Calculated properties

tetragonal BaO2 [I4/mmm], under 10 GPa by PBE+D3(BJ) => average electron effective mass 0.52 m_e
HfNb3B8 [P6/mmm] by PBEsol => theoretical density 8.142 g cm⁻³, mean nearest-neighbour distance 2.005 Å, lattice parameter a 6.209 Å, lattice parameter c 3.321 Å, avg. distance from Hf to its 12 NNs 2.448 Å, avg. distance from Nb to its 12 NNs 2.442 Å
rock-salt HfN by r²SCAN => V/N 11.6 A^3/atom; vs measured: volume = 11.53 Å³/atom (diffraction)
fcc Pt, -1.6% uniaxial strain parallel to [110] by LDA => electronic density of states near the Fermi level (within about 0.2 eV) 1.728 states/eV per atom, Fermi velocity averaged over the Fermi surface 4.468 10⁵ m/s, polarization-averaged intraband plasma energy 9.095 eV, (ρλ)_avg over directions 3.412 10⁻¹⁶ Ω m², strain energy 2.433 meV per atom, longitudinal stress in uniaxial tension (+) or compression (−) -3.854 GPa; vs measured: unstrained Pt (Fm-3m): plasma energy = 5.15 eV (Drude fit by eye to infrared optical constants)
RuCoSi2 [P4/mmm] by PET-OMat-S (machine-learned potential) => Voigt–Reuss–Hill shear modulus 91.94 GPa, Young's modulus E in the Hill approximation 242.5 GPa, single-crystal elastic constant C11 349.5 GPa, single-crystal elastic constant C12 171.3 GPa, single-crystal elastic constant C13 147.3 GPa, single-crystal elastic constant C33 374.3 GPa
ZrVSi2 [P4/mmm] by PBEsol (remark: doubtful) => room-temperature resistivity 99.5 μΩ·cm
hexagonal WN [P-6m2] by r²SCAN => V/N 10.2 A^3/atom; vs measured: volume = 10.23 Å³/atom (diffraction)
marcasite-type FeSe2, -1.2% (100) biaxial strain by PBEsol => d_max from Fe to its first coordination shell 2.332 Å, strain perpendicular to the (100) plane 0.795 %
otavite (CdCO3) by PBE => average electron effective mass 0.57 m_e
rutile GeO2 [P42/mnm], under 8 GPa by PET-OMAD-S (machine-learned potential) (remark: without LO-TO splitting) => maximum zone-center phonon frequency (no LO-TO splitting) 850 1/cm; vs measured: GeO2 (rutile-type, P42/mnm) at ambient pressure: highest zone-centre phonon = 873 cm⁻¹ (300 K, micro-Raman spectroscopy)
InCl [Fm-3m] by PBEsol => mh* (harmonic average over directions) 0.271 m_e
CaCN2 [R-3m] by PBEsol => theoretical direct gap Eg,dir 4.272 eV